C6H8Cl2N2Pd (P2/c): theory against experiment

Volume. Measurements give 11.60 Å³/atom (296 K, diffraction). Calculations give 11.28 Å³/atom with rVV10 and 11.16 Å³/atom with r2SCAN+rVV10.